Calculated properties

Pb2Si2Sr (space group P-3m1, no. 164) / PBEsol / calculated bandgap energy 0.0 eV
ScGe2SbSe5 (space group P3m1), -0.75% biaxial strain in the (0001) plane / rev-vdW-DF2 / strain component in the direction normal to (0001) 0.566 %
dicesium trisulfide (space group Cmc21, no. 36), sheared by +3.6% between the [010] and [001] axes / HSE06@PBE / calculated bandgap energy 2.4 eV
Cd2Zn6S7Se (space group P3m1), -1.6% biaxial strain in the (0001) plane / PBEsol (remark: doubtful) / strain component in the direction normal to (0001) 1.139 %
CsF (space group F-43m) / LDA / transverse wave speed c_T in a polycrystalline solid 0.617 km s⁻¹ / Debye temperature (elastic) 66.09 K [experiment: CsF (Fm-3m): Debye temperature = 245 K]
MgPbO3 (space group R3c) / PBEsol / frequency of the lowest Γ-point optical mode (negative values denote imaginary frequencies) 129.1 cm-1
CMo2N3Ti2 (space group P3m1, no. 156), [0001] axis strained by -1.5%, remaining dimensions unchanged / PBE (remark: doubtful) / DOS near E_F (about ±0.2 eV) 0.546 states/eV per atom / spin polarization P close to the Fermi level -18.16 % / max. atomic spin moment m_s 0.327 μB
W3GeSi5 (space group Cm) / PBEsol / cell volume per atom 14 Å^3/atom
Ag3NbS4 (space group P-43m, no. 215) / MACE-MPA-0 (machine-learned potential) / B_0 22 GPa
iron(III) tantalate (space group P21/c, no. 14) / PBE / cell volume per atom 11 Å^3/atom
face-centered cubic titanium / WC / cell volume per atom 17 Å^3/atom [experiment: Ti (P63/mmc): volume = 17.66 Å³/atom (diffraction)]
ordered PbZr0.5Hf0.5O3 (space group P4mm, no. 99) / TASK / electron band mass 0.36 m_0
α-PbO2-type titanium dioxide / Buckingham (force field) (remark: without LO-TO splitting) / highest-frequency Γ mode without LO–TO splitting 844 cm-1 [experiment: TiO2 (rutile, P42/mnm): highest zone-centre phonon = 826.6 cm⁻¹ (B2g mode, Raman scattering)]
S4Se4Sn3Ti (space group C2/m, no. 12), -2.4% [001] uniaxial strain / r²SCAN / distance from S to its farthest first-shell neighbor 2.606 Å / avg. transverse strain ε_T 0.600 %
MgO5Zr2 (space group Cmcm, no. 63), +0.75% (001) biaxial strain / MACE-MPA-0 (machine-learned potential) / cell volume per atom 14 Å^3/atom
FePt3 (space group P4/mmm), +1.5% biaxial strain in the (001) plane / SevenNet-l3i5 (machine-learned potential) / energy relative to the unstrained structure 6.463 meV per atom / ⟨σ_∥⟩ (tension positive) 4.447 GPa
ordered Zn0.5Cd0.5Ni2O4 (space group F-43m, no. 216) / PBEsol / formation energy -1.0 eV/atom
ordered Si0.5Ge0.5 (space group Iba2, no. 45), +1.2% (001) biaxial strain / PBEsol / cell volume per atom 20 Å^3/atom
SnMoS4 (space group P-6m2) / rev-vdW-DF2 (remark: doubtful: the gap is so narrow that the bands may be crossed or inverted) / calculated bandgap energy 0.1 eV
w-boron nitride (space group P63mc, no. 186), +1% [0001] uniaxial strain / PBE0+D4 / calculated bandgap energy 7.3 eV [experiment: unstrained BN (phase not stated): band gap = 6.4 eV (300 K, indirect)]
CuZn4O5 (space group R3m) / PBE / formation energy -1.2 eV/atom
HfO4W (space group P2/c, no. 13) / PBE / average nearest-neighbor distance at the 6-coordinate Hf site 2.087 Å
cuprous oxide (space group Pn-3m, no. 224), [111] axis strained by +3%, remaining dimensions unchanged / PET-MAD-S 1.6 (machine-learned potential) / energy relative to the unstrained structure 4.861 meV per atom / axial stress under uniaxial loading (tensile positive) 4.021 GPa
ordered WS1.5Se0.5, 2D sheet, in-plane uniaxial ε = -1%, ⊥ shortest lattice translation / HSE06 / calculated bandgap energy 2.5 eV